Computed values

We ran GGA-PBEsol on a (101)-oriented phi-AgIn2 surface (space group I4/mcm) (slab thickness = 11.2 Å) (remark: doubtful) and found that its density of electronic states g(E) within roughly 0.2 eV on either side of the Fermi level is 0.372 states/eV per atom. When N on the C site in ordered Sn0.25Si0.75C (space group P-43m) (on 1 of 16 sublattice sites) is calculated with PET-OMat-S (machine-learned potential), the substitutional energy is -1.10 eV. We ran HSE06@PBE on a (110) slab of orthorhombic tridymite (silicon dioxide) (space group C222_1) (slab thickness = 4.4 Å) and found that its theoretical minimum direct energy gap is 7.236 eV. In experiments on bulk SiO2 (P42/mnm), the optical gap is 8.75 eV (single crystal, 290 K, optical absorption threshold). We ran GGA-PBE on Cs2PbSnI6 (space group P4/mmm) and found that its E_f is -1.11 eV per atom. When ordered K0.5Na0.5I (space group R-3m) is calculated with GGA-PBE, the theoretical largest eigenvalue gap in the neighborhood of the Fermi level is 3.845 eV and the theoretical HOMO-LUMO energy gap ΔEHL is 3.845 eV. We ran PW91 on In on the Ti site in BaSrTiSnO6 (space group I-4) (on 1 of 4 sublattice sites) (remark: doubtful) and found that its net spin magnetization integrated over the cell is 0.491 μB and its largest atomic spin magnetic moment is 0.034 μB. When GaHg (space group P2_13) is calculated with GGA-PBE, the E_f is 0.09 eV per atom. We ran GGA-PBEsol on Se on the N site (next to 2 In and 4 Sc) in ordered Sc0.5In0.5N (space group P4/mmm) (on 1 of 16 sublattice sites) and found that its unit cell dimension a is 3.272 angstrom, its lattice constant c is 4.680 angstrom, its average nearest-neighbor distance at the 6-coordinate dopant site is 2.531 angstrom and its per-atom volume change ΔV/V0 is 4.929 %. We ran GGA-PBEsol on D03 Mg3La and found that its density of electronic states g(E) within roughly 0.2 eV on either side of the Fermi level is 0.485 states/eV per atom and its mean carrier speed at the Fermi energy is 5.829 10⁵ m/s. When ordered Pt2Ge1.5Si1.5 (space group P-6m2) is calculated with GGA-PBE, the unit cell dimension a is 4.021 angstrom and the lattice constant c is 12.37 angstrom. When a (010)-oriented InPb surface (space group C2/m) (slab thickness = 10.3 Å) is calculated with GGA-PBEsol, the surface energy σ is 0.46 J/m^2. We ran PBE+D3(BJ) on Ti substituting for Sn (next to 6 S) in Sn2S3Se (space group P3m1) (under +1% of biaxial strain in the (0001) plane, 1 in 8) and found that its substitutional energy is -1.74 eV. We ran HSE on a (10-11) slab of TiO2 (titania) (space group P3_221) (slab thickness = 7.8 Å) and found that its theoretical minimum direct energy gap is 5.217 eV. In the lab, bulk TiO2 (anatase, I41/amd) shows a smallest direct gap of 3.98 eV (experiment quoted from earlier work). We ran r²SCAN on the neutral N vacancy (4-fold site) in ScV4N5 (space group P4/mmm) (30-site supercell, all Δμ = 0 relative to the elemental phases) (remark: doubtful: it includes the strain energy of another functional's geometry) and found that its defect formation enthalpy ΔHf is 2.89 eV. We ran LDA (VWN) on a (110) slab of MnRh (~8 Å thick) and found that its magnetization M is 1.95 Bohr magnetons per atom. When a 2D sheet of In3Se2S (space group Cm) (1-layer-thick film) is calculated with vdW-DF2, the conduction band minimum below the vacuum level is 4.52 eV. We ran optB88-vdW on a sheet of GeSb2Se2Te2 (space group R3m) (2 layers) (remark: doubtful) and found that its vacuum work function is 4.88 eV. We ran B3LYP on the neutral S vacancy (next to 3 Sn) in TiSn3S8 (space group R-3m) (24-atom host supercell) and found that its theoretical largest eigenvalue gap in the neighborhood of the Fermi level is 1.281 eV and its theoretical HOMO-LUMO energy gap ΔEHL is 1.281 eV. When VTaGeSi3 (space group P4mm) is calculated with GGA-PBEsol, the theoretical energy gap is 0.00 eV. We ran r²SCAN on Sc6NiTe2 (space group P31m) and found that its density of electronic states g(E) within roughly 0.4 eV on either side of the Fermi level is 0.987 states/eV per atom. We ran HSE06@PBE on a (0001) slab of LuOF (lutetium oxyfluoride) (space group R-3m) (slab thickness = 6.2 Å) and found that its theoretical minimum direct energy gap is 6.432 eV. When a (0001)-oriented rhombohedral bismuth surface (space group R-3m) (slab thickness = 11.6 Å) is calculated with GGA-PBEsol, the density of electronic states g(E) within roughly 0.2 eV on either side of the Fermi level is 0.164 states/eV per atom. When Ni3Pd (space group Pmmn) is calculated with GGA-PBE, the average volume per atom is 12.1 Å^3/atom. When ordered Cd0.5Hg0.5Te (space group Pmc2_1) is calculated with PET-OMat-S (machine-learned potential), the average volume per atom is 36.7 Å^3/atom. We ran GGA-PBE on the (110) surface of ZrTaC2 (space group P4/mmm) (6.9 Å film) and found that its surface energy σ is 1.45 J/m^2. When a (10-10)-oriented Au3CuSn4 surface (space group P-3m1) (slab thickness = 7.4 Å) is calculated with GGA-PBEsol, the density of electronic states g(E) within roughly 0.2 eV on either side of the Fermi level is 0.548 states/eV per atom. When a neutral Cu antisite on the Sn site (site 4 of 6) in AuCuSn2 (space group P3m1) (36-atom host supercell) is calculated with PBE+D3(BJ), the density of electronic states g(E) within roughly 0.4 eV on either side of the Fermi level is 0.355 states/eV per atom. When ordered Hg0.4Zn0.6S (space group R3m) is calculated with r²SCAN, the average volume per atom is 22.0 Å^3/atom. We ran GGA-PBEsol on a (110)-oriented Heusler MnNi2Sn surface (slab thickness = 8.4 Å) and found that its magnetization M is 1.08 Bohr magnetons per atom. We ran rev-vdW-DF2 on Ge2Sc2S5 (space group P-3m1) and found that its unit cell dimension a is 3.760 angstrom, its lattice constant c is 15.17 angstrom, its volumetric mass density is 3.534 g/cm^3, its mean nearest-neighbour distance is 2.596 angstrom and its average interlayer spacing is 15.17 angstrom. When Ru7Ir3 (space group P3m1) is calculated with MACE-MPA-0 (machine-learned potential), the G_Hill is 211.8 GPa, the aggregate Young's modulus Y (VRH) is 535.7 GPa, the C11 is 716.3 GPa, the C12 is 240.1 GPa, the C13 is 218.9 GPa and the C33 is 631.2 GPa. When Zn2SO (space group P-4m2) is calculated with r²SCAN (remark: doubtful: it includes the strain energy of another functional's geometry), the mixing enthalpy with respect to F-43m ZnO and F-43m ZnS is 107.7 meV per atom.